Sr4Bi2O (I4/mmm): calculated and measured properties

Lattice constant c
- expt.: 17.548 Å (single crystal, 298 K, single-crystal X-ray diffraction)
- calculated, DFT-r2SCAN: 17.55 Å
- calculated, DFT-PBE: 17.66 Å
- calculated, DFT-HSE06: 17.58 Å

Lattice constant a
- expt.: 4.995 Å (single crystal, 298 K, single-crystal X-ray diffraction)
- calculated, DFT-r2SCAN: 5.03 Å
- calculated, DFT-HSE06: 5.015 Å
- calculated, DFT-PBE: 5.056 Å